DFT results

HgS2Sn in P-3m1 by HSE06 hybrid DFT -> theoretical bandgap energy 0.5 eV
LiCuGa2Se4 in I-42m by PET-OMat-S (machine-learned potential) -> formation enthalpy -0.7 eV per atom
SZr2 in P6_3/mmc by DFT-LDA (remark: without LO-TO splitting) -> highest phonon wavenumber at q = 0 (without LO–TO splitting) 335 cm^-1
MgTe4Tl2 in R-3m by r2SCAN meta-GGA -> theoretical bandgap energy 0.0 eV
As2AuGe in C2/m by HSE06 hybrid DFT -> bulk modulus K 73 GPa
MgZrIrGa in F-43m by r2SCAN meta-GGA -> atomic volume 16 A^3/atom
GeNZr2 in P6_3/mmc by HSE06 hybrid DFT -> formation enthalpy -1.3 eV per atom
ZrTiPt in P4/nmm by M06-SX -> mean density of states in a window of roughly ±0.2 eV centred on E_F 0.366 states/eV per atom
Ag3F3O3W in R3 by r2SCAN meta-GGA -> hole eff. mass (directional harmonic avg.) 3.011 mₑ, Voigt–Reuss–Hill shear modulus 9.31 GPa, Young's modulus (Voigt–Reuss–Hill average) 26.52 GPa, elastic stiffness constant C11 103.8 GPa, elastic stiffness constant C12 81.15 GPa
AsP7Sr5 in Cm by HSE06 hybrid DFT -> theoretical bandgap energy 1.7 eV
AuBi3Ni in P2_1/m by MACE-MPA-0 (machine-learned potential) -> formation enthalpy -0.1 eV per atom
O4PtTe in I-4 by r2SCAN meta-GGA -> lowest optical phonon frequency at Γ (imaginary shown as negative) 146.2 cm^-1
lanthanum fluoroselenide (LaSeF) in R-3m by HSE06 hybrid DFT -> theoretical minimum vertical band gap 3.414 eV; vs experiment: LaSeF (P4/nmm): band gap 2.3 eV (powder, diffuse reflectance)
AsCuMgPY in Cm by MS-PBEl -> formation enthalpy -0.9 eV per atom
AlLaPdZn2 in Imm2 by HSE06 hybrid DFT (remark: without LO-TO splitting) -> highest phonon wavenumber at q = 0 (without LO–TO splitting) 267 cm^-1
ordered Ge0.875Si0.125 in Cm, +2.25% shear strain between [100] and [010] by GFN1-xTB (tight binding) -> E_strain 1.147 meV/atom, τ 0.678 GPa
CHf3N3Nb in Immm, on the lattice of Hf3ZrCN3 by r2SCAN+SOC -> theoretical bandgap energy 0.0 eV
Fe3MoSi2 in P4/mmm by HSE06 hybrid DFT -> theoretical bandgap energy 0.0 eV
BaCaSb2Zn in Cmc2_1 by DFT (PBEsol) -> bulk modulus K 40 GPa
Cd2MgS5Zn2 in Imm2, +1% biaxial strain in the (001) plane, other dimensions held by DFT (PBEsol) (remark: without LO-TO splitting) -> highest phonon wavenumber at q = 0 (without LO–TO splitting) 373 cm^-1
magnesium metagermanate (MgGeO3) in P2_1/m by SevenNet-0+D3(BJ) (machine-learned potential) -> formation enthalpy -2.2 eV per atom; vs experiment: MgGeO3 (phase not stated): formation enthalpy -1208.3 kJ/mol (298 K)
BaCaSe2 in R-3m by DFT (PBEsol) -> atomic volume 30 A^3/atom
IrSb in P63/mmc by PET-OMAD-S (machine-learned potential) -> bulk modulus K 170 GPa
C2CdN4Sr in P2/m by HSE06 hybrid DFT -> theoretical bandgap energy 3.4 eV